Simulation summary

CsBa2SnS4Cl (space group P21/c) by HSE06, corrected for spin-orbit coupling => calculated direct band gap 3.74 eV
perovskite BaZrS3 by BEEF-vdW => atomic volume 25 Å³/atom
L21 Co2VGa by r2SCAN+rVV10 => total magnetic moment per atom 0.5 μB/atom; vs measured: saturation moment per atom = 0.4825 μB (L2_1 cubic full Heusler, 0 K, vibrating sample magnetometry)
BaEr2CuO5 (space group Pnma) by PBE+D3 (remark: 4f levels left out) => calculated energy band gap 0.8 eV
hcp Cd (space group P63/mmc) by PBEsol => c33 55.5 GPa, c44 19.4 GPa, c66 32.0 GPa; vs measured: C33 = 50.9 GPa (at 300 K, by ultrasonic pulse-echo, on a single crystal), C44 = 19 GPa (hcp (Mg type), single crystal), C66 = 37.5 GPa (hexagonal, single crystal, 298 K)
CuV2S4 (space group Fd-3m) by vdW-DF2 => atomic volume 19 Å³/atom
K2CuGa3Se6 (space group C2/c) by HSE06+D3 => unit cell dimension a 10.883 Å, b lattice parameter 10.903 Å, unit-cell parameter c 20.452 Å, β 97.68 degrees
PbCu2O2 (space group C2/c) by optB88-vdW => calculated direct band gap 0.88 eV; vs measured: band gap = 1.7 eV (powder, optical measurement)
Tl3VS4 (space group I-43m) by BLYP => unit cell dimension a 7.940 Å; vs measured: a = 7.497 Å (cubic)
YbTe (space group Fm-3m) by SCAN => TO(Γ) frequency 118 1/cm; vs measured: zone-centre TO phonon = 98 cm⁻¹ (IR)
Ba3Ho2P4S16 (space group Pbcn) by PBE0 (remark: 4f levels left out) => calculated energy band gap 4.2 eV
Cr3Si (space group Pm-3n) by r2SCAN+D3 => bulk modulus B_0 167 GPa
low-temperature argyrodite Ag8SnSe6 by r2SCANh (remark: it relaxed far from the starting structure) => ΔH_f -0.3 eV atom⁻¹; vs measured: formation enthalpy = -320.4 kJ/mol, or -0.2214 eV/atom (298 K, EMF)
α-Ti by r2SCAN0 => effective isotropic shear modulus μ 87.1 GPa, polycrystalline elastic modulus E 215 GPa, effective isotropic Poisson ratio 0.232, c11 246 GPa, c12 81.2 GPa, c13 68.3 GPa; vs measured: shear modulus = 46 GPa (ultrasonic pulse-echo), Young's modulus = 110 GPa (approximate), Poisson's ratio = 0.34 (>99% pure), C11 = 160 GPa (α (hcp), single crystal, 298 K), C12 = 90 GPa (single crystal), C13 = 69 GPa (α, hexagonal close-packed, single crystal, 298 K, adiabatic)
ScCo2 (space group Fd-3m) by r²SCAN => ΔH_f -0.3 eV atom⁻¹; vs measured: formation enthalpy = -97.49 kJ/mol (powder, direct synthesis calorimetry)
ZrSe3 (space group P21/m) by r2SCAN0 => unit cell dimension a 5.483 Å, b lattice parameter 3.765 Å, unit-cell parameter c 9.731 Å, β 97.71 degrees; vs measured: a = 5.411, b = 3.749, c = 9.44 Å (on the paper's own axes)